DFT results

Calculations on Ga5Fe11Mn4 in I4/m with r²SCAN yield a maximum on-site magnetic moment of 3.47 Bohr magnetons, a magnetic polarization J of 1.97 T, a Fermi-level spin polarization magnitude of 63 % and an energy by which FM order is favored over the best competing order of 17 meV per magnetic atom.

Calculations on CrAsS8 in P1 with GGA-PBE yield a maximum on-site magnetic moment of 2.17 Bohr magnetons, a magnetic polarization J of 0.00 T and an energy by which FM order is favored over the best competing order of -19 meV per magnetic atom.

With r²SCAN, we obtain for Cu3HgO6H6Cl2 in R-3m a maximum on-site magnetic moment of 0.68 Bohr magnetons, a magnetic polarization J of 0.00 T and an energy by which FM order is favored over the best competing order of -35 meV per magnetic atom.

With r2SCAN+U, we obtain for V4Co3CaO12 in R-3 (remark: the magnetic order is undecided) a maximum on-site magnetic moment of 2.54 Bohr magnetons, a magnetic polarization J of 0.41 T and an energy by which FM order is favored over the best competing order of -6 meV per magnetic atom.

Calculations on zirconium trichloride in P3112 with r2SCAN+rVV10 yield a maximum on-site magnetic moment of 0.48 Bohr magnetons, a magnetic polarization J of 0.00 T and an energy by which FM order is favored over the best competing order of -4 meV per magnetic atom.

Calculations on CuPb2O2Cl2 in I4/mmm with r2SCAN+rVV10 yield a maximum on-site magnetic moment of 0.53 Bohr magnetons, a magnetic polarization J of 0.00 T and an energy by which FM order is favored over the best competing order of -105 meV per magnetic atom.

With HSE06, we obtain for NbCsBr3 in P63/mmc a maximum on-site magnetic moment of 1.74 Bohr magnetons, a magnetic polarization J of 0.00 T and an energy by which FM order is favored over the best competing order of -192 meV per magnetic atom.

Calculations on CoUBN in P4/nmm with r²SCAN yield a maximum on-site magnetic moment of 1.34 Bohr magnetons, a magnetic polarization J of 0.00 T, a Fermi-level spin polarization magnitude of 0.0 % and an energy by which FM order is favored over the best competing order of -33 meV per magnetic atom.

With r2SCAN+U, we obtain for MnVO3 in Cc a maximum on-site magnetic moment of 4.06 Bohr magnetons, a magnetic polarization J of 0.00 T and an energy by which FM order is favored over the best competing order of -8 meV per magnetic atom.

Calculations on VLiO2 in Cm with r²SCAN yield a maximum on-site magnetic moment of 1.37 Bohr magnetons, a magnetic polarization J of 0.00 T and an energy by which FM order is favored over the best competing order of -102 meV per magnetic atom.

Calculations on RhMn2Ge2 in Pmma with r²SCAN (remark: the magnetic order is undecided) yield a maximum on-site magnetic moment of 3.77 Bohr magnetons, a magnetic polarization J of 0.00 T, a Fermi-level spin polarization magnitude of 0.0 % and an energy by which FM order is favored over the best competing order of -3 meV per magnetic atom.

With r²SCAN, we obtain for UAsS in I4/mmm (remark: the magnetic order is undecided) a maximum on-site magnetic moment of 2.38 Bohr magnetons, a magnetic polarization J of 0.47 T, a Fermi-level spin polarization magnitude of 83 % and an energy by which FM order is favored over the best competing order of 1 meV per magnetic atom. Measurements on UAsS (P4/nmm) find an ordered moment of 1.14 μB (for U, neutron diffraction) and a saturation moment per atom of 0.39 μB (4.2 K, spontaneous moment from easy-axis magnetisation).

With r2SCAN+rVV10, we obtain for CrAg2Cs2Se4 in Ibam (remark: the magnetic order is undecided) a maximum on-site magnetic moment of 2.14 Bohr magnetons, a magnetic polarization J of 0.09 T and an energy by which FM order is favored over the best competing order of 1 meV per magnetic atom.

Calculations on MnFeO4H2 in Fdd2 with r2SCAN+U yield a maximum on-site magnetic moment of 3.90 Bohr magnetons, a magnetic polarization J of 0.17 T and an energy by which FM order is favored over the best competing order of -124.8 meV per magnetic atom.

Calculations on tetragonal barium gadolinium tantalate with GGA-PBE yield a maximum on-site magnetic moment of 6.78 Bohr magnetons, a magnetic polarization J of 0.52 T and an energy by which FM order is favored over the best competing order of 0.0 meV per magnetic atom.

With r²SCAN, we obtain for MnPd2 in Pnma a maximum on-site magnetic moment of 4.15 Bohr magnetons, a magnetic polarization J of 0.00 T, a Fermi-level spin polarization magnitude of 0.0 % and an energy by which FM order is favored over the best competing order of -102 meV per magnetic atom. When it is measured, the ordered moment is 4 μB (orthorhombic, powder, for Mn, sample with 32 at% Mn, neutron diffraction).